Computed values

PBE gives O6 Sr2 Ti1 Zr1 (P4mm) (remark: doubtful) a ⟨dNN⟩ of 2.085 Å and a mean Sr–neighbor distance (4 nearest neighbors) of 2.672 Å.

PBEsol predicts that Mo1 Si4 W1 (Cmmm) has an average volume per atom of 13 Å3/atom.

CHGNet 0.3.0+D3(BJ) (machine-learned potential) gives a sheet of Sb4Se3Te3 (Cm) (1 layer) a cleavage energy of 0.4 J/m^2.

PBE predicts that the neutral point defect Vac_Mg (site 1 of 3) in Cd1 Mg6 O8 Zn1 (P4/mmm) (32-atom cell, from the pure elements) has a ΔEf of 7.0 eV.

PBE predicts that Ge5 Si3 (P3m1) has a length of lattice vector a of 3.987 Å and a unit-cell parameter c of 13.07 Å.

PBE gives Ba1 S2(100) surface (Cmmm) (8.6 Å film) a ⟨dNN⟩ of 2.439 Å, a film thickness measured between the outermost atomic centers of 6.324 Å and a minimum distance between any two atoms of 2.142 Å.

PBEsol predicts that Co1 Pt1 Si2 Ti2 (P21/m) has a minimum distance between any two atoms of 2.241 Å.

PBE gives the point defect C_Ge in Ge1 Si5 (P-3m1) (1 in 6) a substitution energy of 1.1 eV.

LDA predicts that P substituting for S in MoSSe (P-6m2) (25% P) (remark: doubtful) has a total spin magnetic moment of the cell of 0.156 Bohr magnetons and a highest spin moment of any atom of 0.116 Bohr magnetons.

LDA predicts that the (110) surface of MnFeNi2 (Pmmm) (8.0 Å film) (remark: not the ground state; doubtful: it includes the strain energy of another functional's geometry) has an E_surf of 3.3 J/m^2.

AM05 predicts that Ge4 Mo3 Si4 W1 (I4mm) has an electronic density of states near the Fermi level (within about 0.4 eV) of 0.178 states/eV per atom.

PBE predicts that Al1 N2 Sc1 (P3m1) (remark: doubtful: it includes the strain energy of another functional's geometry) has a heat of formation of -1.6 eV per atom.

vdW-DF-C09 predicts that chalcopyrite AgGaSe2(110) surface (I-42d) (6.3 Å film) has an E_surf of 0.5 J/m^2.

RPBE predicts that Al3 In2 N6 Sc1 (P3m1) has an electron effective mass of 0.26 m₀.

PBE gives the neutral point defect H_i in Al2 Ga1 P3 (Imm2) (30-atom cell) a displacement d_max of the most displaced host atom of 0.913 Å.

PBEsol predicts that rock-salt NaH has a length of lattice vector a of 4.778 Å, a ρ_calc of 1.461 g cm⁻³, a ⟨dNN⟩ of 2.389 Å and a mean Na–neighbor distance (6 nearest neighbors) of 2.389 Å. Experiment gives NaH (Fm-3m) a = 4.881 Å (powder, 300 K) and a density of 1.37 g/cm³ (halite type).